Computed values

crystal & symmetry & case & theory & remark & result & experiment \\
\hline
orthorhombic LiLaCdP$_2$ & Pmmm & - & PBEsol & doubtful & D(E) averaged from about 0.2 eV below to about 0.2 eV above E$_F$ 0.219 states/eV per atom & - \\
MoVS$_4$ & - & isolated sheet & revPBE & - & D(E) averaged from about 0.2 eV below to about 0.2 eV above E$_F$ 0.523 states/eV per atom & - \\
orthorhombic TaMoGeSi$_3$ & Amm2 & +1.5% isotropic strain within the (001) plane & PBEsol & - & D(E) averaged from about 0.2 eV below to about 0.2 eV above E$_F$ 0.267 states/eV per atom; E$_{strained}$ − E$_{unstrained}$ 8.205 meV/atom; mean in-plane stress σ$_∥$ (positive = tensile) 6.047 GPa & - \\
B2 AuZn & Pm-3m & - & PBEsol & - & D(E) averaged from about 0.2 eV below to about 0.2 eV above E$_F$ 0.246 states/eV per atom; mean magnitude of the group velocity on the Fermi surface 14.44 10⁵ m/s & - \\
β-FeB & Pnma & +0.8% isotropic strain within the (001) plane & BLYP & - & D(E) averaged from about 0.2 eV below to about 0.2 eV above E$_F$ 0.811 states/eV per atom; spin polarization P close to the Fermi level -75.22 %; maximum local spin moment 1.194 μB & unstrained FeB (Pnma): ordered moment 1.1 μB (for Fe, 4 K, magnetisation) \\
tetragonal V$_2$ZnAl & P4/mmm & - & PBEsol & - & D(E) averaged from about 0.2 eV below to about 0.2 eV above E$_F$ 0.727 states/eV per atom; mean magnitude of the group velocity on the Fermi surface 2.815 10⁵ m/s & - \\
orthorhombic MnAg$_3$ & Cmmm & - & PBEsol & not the ground state & D(E) averaged from about 0.2 eV below to about 0.2 eV above E$_F$ 0.490 states/eV per atom; mean magnitude of the group velocity on the Fermi surface 5.172 10⁵ m/s; spin polarization P close to the Fermi level -41.36 %; maximum local spin moment 3.839 μB & - \\
rhombohedral Mo$_2$Zr$_2$TiN$_5$ & R$\bar{3}$m & - & PBEsol & doubtful: the k-mesh, or the interpolation on it, may be too coarse & D(E) averaged from about 0.2 eV below to about 0.2 eV above E$_F$ 0.505 states/eV per atom & - \\
hexagonal NbMoSe$_4$ & P$\bar{6}$m2 & -0.75% isotropic strain within the (0001) plane & PBEsol & - & D(E) averaged from about 0.2 eV below to about 0.2 eV above E$_F$ 0.464 states/eV per atom & - \\
BaY2Zr & P-6m2 & -0.5% uniaxial strain along [1-100] & PBEsol & - & D(E) averaged from about 0.2 eV below to about 0.2 eV above E$_F$ 1.353 states/eV per atom; E$_{strained}$ − E$_{unstrained}$ 0.124 meV/atom; σ (uniaxial, tension positive) -0.232 GPa & - \\
Fe3NiO4 & Pmmm & -1% biaxial strain in the (001) plane & LDA & doubtful & D(E) averaged from about 0.2 eV below to about 0.2 eV above E$_F$ 0.869 states/eV per atom; spin polarization P close to the Fermi level -56.76 % & - \\
monoclinic ordered Ta$_{0.2}$Nb$_{0.8}$P & C2/m & - & PBEsol & - & D(E) averaged from about 0.2 eV below to about 0.2 eV above E$_F$ 0.614 states/eV per atom & - \\
Li2MnCoP2 & P-4m2 & +1% biaxial strain in the (001) plane & PBE+rVV10L & - & D(E) averaged from about 0.2 eV below to about 0.2 eV above E$_F$ 0.537 states/eV per atom; E$_{strained}$ − E$_{unstrained}$ 1.454 meV/atom; mean in-plane stress σ$_∥$ (positive = tensile) 1.764 GPa & - \\
tetragonal TaRu$_2$Co & P4/mmm & - & rSCAN & - & D(E) averaged from about 0.2 eV below to about 0.2 eV above E$_F$ 1.033 states/eV per atom; mean magnitude of the group velocity on the Fermi surface 4.115 10⁵ m/s & - \\
MnFeNi6 & P4/mmm & -3% biaxial strain in the (001) plane & PBE & - & D(E) averaged from about 0.2 eV below to about 0.2 eV above E$_F$ 0.743 states/eV per atom; spin polarization P close to the Fermi level -33.48 %; maximum local spin moment 3.079 μB & - \\
tetragonal Mo$_3$Al$_5$ & P4/mmm & [110], [001] shear strain component = +4.5% & r2SCAN & - & D(E) averaged from about 0.2 eV below to about 0.2 eV above E$_F$ 0.603 states/eV per atom; E$_{strained}$ − E$_{unstrained}$ 8.670 meV/atom; shearing stress 4.057 GPa & - \\
B2 SiCo & - & - & PBEsol & - & D(E) averaged from about 0.2 eV below to about 0.2 eV above E$_F$ 0.901 states/eV per atom; spin polarization P close to the Fermi level -54.25 %; maximum local spin moment 0.473 μB & - \\
trigonal KGaSSe & P3m1 & - & PBE+D3(BJ) & - & D(E) averaged from about 0.2 eV below to about 0.2 eV above E$_F$ 0.716 states/eV per atom & - \\
tetragonal LiBe$_2$Ge$_2$ & P4/nmm & - & r2SCAN & doubtful & D(E) averaged from about 0.2 eV below to about 0.2 eV above E$_F$ 0.203 states/eV per atom & - \\
orthorhombic Mn$_2$PtNi & Pmmm & (001) biaxial strain, ε$_∥$ = +1.5%, ε$_⊥$ = 0 & r2SCAN & doubtful & D(E) averaged from about 0.2 eV below to about 0.2 eV above E$_F$ 1.302 states/eV per atom; mean magnitude of the group velocity on the Fermi surface 2.149 10⁵ m/s & - \\
Hf3Zr2N5 & R-3m & - & LDA & - & D(E) averaged from about 0.2 eV below to about 0.2 eV above E$_F$ 0.328 states/eV per atom & - \\
trigonal TaCrN$_2$ & P3m1 & keeping the TaNbN$_2$ lattice & LDA & - & D(E) averaged from about 0.2 eV below to about 0.2 eV above E$_F$ 0.622 states/eV per atom; mean magnitude of the group velocity on the Fermi surface 2.822 10⁵ m/s; spin polarization P close to the Fermi level 3.20 %; maximum local spin moment 2.097 μB & - \\
rhombohedral PtCoTe$_2$ & R$\bar{3}$m & - & PBE & - & D(E) averaged from about 0.2 eV below to about 0.2 eV above E$_F$ 0.753 states/eV per atom; mean magnitude of the group velocity on the Fermi surface 3.043 10⁵ m/s; intraband plasma frequency ω$_p$ (isotropic average) 3.411 eV; ħω_p,ab 3.835 eV; orientation-averaged ρλ product 15.46 10⁻¹⁶ Ω m²; basal-plane ρλ 12.85 10⁻¹⁶ Ω m² & - \\
rhombohedral TiAl$_3$O$_6$ & R3 & - & PBEsol & - & D(E) averaged from about 0.2 eV below to about 0.2 eV above E$_F$ 0.526 states/eV per atom; spin polarization P close to the Fermi level 100 %; maximum local spin moment 0.774 μB & - \\
cubic LiNi & Pm$\bar{3}$m & keeping the LiAu lattice & r2SCAN & doubtful & D(E) averaged from about 0.2 eV below to about 0.2 eV above E$_F$ 0.761 states/eV per atom; mean magnitude of the group velocity on the Fermi surface 3.997 10⁵ m/s; spin polarization P close to the Fermi level -67.00 % & - \\
GdNi & Cmcm & -2.4% uniaxial strain along [001] & PBE & - & D(E) averaged from about 0.2 eV below to about 0.2 eV above E$_F$ 0.796 states/eV per atom; mean magnitude of the group velocity on the Fermi surface 3.658 10⁵ m/s; spin polarization P close to the Fermi level 1.29 %; maximum local spin moment 6.853 μB; E$_{strained}$ − E$_{unstrained}$ 1.502 meV/atom; σ (uniaxial, tension positive) -0.902 GPa & - \\
β-NiZn & Pm$\bar{3}$m & uniaxially strained by -1.2% along [001] & PBE & - & D(E) averaged from about 0.2 eV below to about 0.2 eV above E$_F$ 0.591 states/eV per atom; mean magnitude of the group velocity on the Fermi surface 4.771 10⁵ m/s & - \\
TiSnSSe$_3$ & - & isolated sheet, uniaxially strained by +3% along a shortest lattice vector & WC+SOC & - & D(E) averaged from about 0.2 eV below to about 0.2 eV above E$_F$ 0.264 states/eV per atom & - \\
TeMoO6 & P4/mmm & at 5 GPa & PBE & doubtful & D(E) averaged from about 0.2 eV below to about 0.2 eV above E$_F$ 0.100 states/eV per atom & - \\
hexagonal BaPt$_5$ & P6/mmm & +0.75% isotropic strain within the (0001) plane & PBEsol & - & D(E) averaged from about 0.2 eV below to about 0.2 eV above E$_F$ 0.640 states/eV per atom & - \\
delafossite PtCoO$_2$ & - & - & PBEsol & - & D(E) averaged from about 0.2 eV below to about 0.2 eV above E$_F$ 0.198 states/eV per atom; mean magnitude of the group velocity on the Fermi surface 5.588 10⁵ m/s & - \\
hexagonal MgBi$_2$ & P6/mmm & - & PBE+D3 & doubtful & D(E) averaged from about 0.2 eV below to about 0.2 eV above E$_F$ 0.612 states/eV per atom; mean magnitude of the group velocity on the Fermi surface 8.610 10⁵ m/s & - \\